According to r2SCAN meta-GGA, ordered Cs$_{0.5}$K$_{0.5}$CuC$_2$ (space group No. 123) has a volume of 25.9 A^3/atom.
According to SevenNet-l3i5+D3(BJ) (machine-learned potential), MgLaYO$_4$ (space group No. 39) has a volume of 13.1 A^3/atom.
At the DFT (PBEsol) level, UNiBi$_2$ (space group No. 129) (remark: not the ground state) shows a volume of 22.5 A^3/atom.
At the DFT (PBEsol) level, Zr$_5$Si$_4$ (space group No. 166) shows a volume of 19.6 A^3/atom.
At the r2SCAN meta-GGA level, La$_2$Si$_2$O$_7$ (space group No. 12) shows a volume of 14.7 A^3/atom. In experiments on La2Si2O7 (P-1), the volume is 13.17 Å³/atom (diffraction).
According to r2SCAN meta-GGA, MoTi$_3$NiSi$_7$ (space group No. 25) has a volume of 15.2 A^3/atom.
At the r2SCAN meta-GGA level, SrO3 (space group P-421m) shows a volume of 12.5 A^3/atom.
According to r2SCAN meta-GGA, TaCu$_6$Al$_5$ (space group No. 65) ((001) plane strained biaxially by +1.6%) has a volume of 13.4 A^3/atom.
At the r2SCAN+D3(BJ) level, C2CuN2Se2 (space group C2/m) shows a volume of 17.7 A^3/atom.
According to SevenNet-0 (machine-learned potential), ordered MgS$_{0.25}$Se$_{0.25}$Te$_{0.5}$ (space group No. 12) has a volume of 23.1 A^3/atom.
At the r2SCAN meta-GGA level, CuAg2In2 (space group P-3m1) shows a volume of 19.7 A^3/atom.
According to r2SCAN meta-GGA, Ba2MgBi2 (space group Cmc21) has a volume of 40.5 A^3/atom.
At the MACE-MPA-0 (machine-learned potential) level, SrIr$_2$O$_6$ (space group No. 162) (uniaxially strained by +1.5% along [0001]) shows a volume of 14.8 A^3/atom.
According to HSE12s, Pu$_2$O$_2$S (space group No. 164) (uniaxially strained by +0.8% along [0001]) has a volume of 18.4 A^3/atom. Measurements on unstrained Pu2O2S (P-3m1) find a volume of 18.13 Å³/atom (diffraction).
At the r2SCAN meta-GGA level, ordered Cs$_{0.5}$K$_{0.5}$HCl$_2$ (space group No. 97) shows a volume of 27.4 A^3/atom.
At the PBEsol+SOC level, MgTaRh$_2$ (space group No. 123) (remark: doubtful: it relaxed to a cell whose proportions differ from the given one's by over 8%) shows a volume of 15.4 A^3/atom.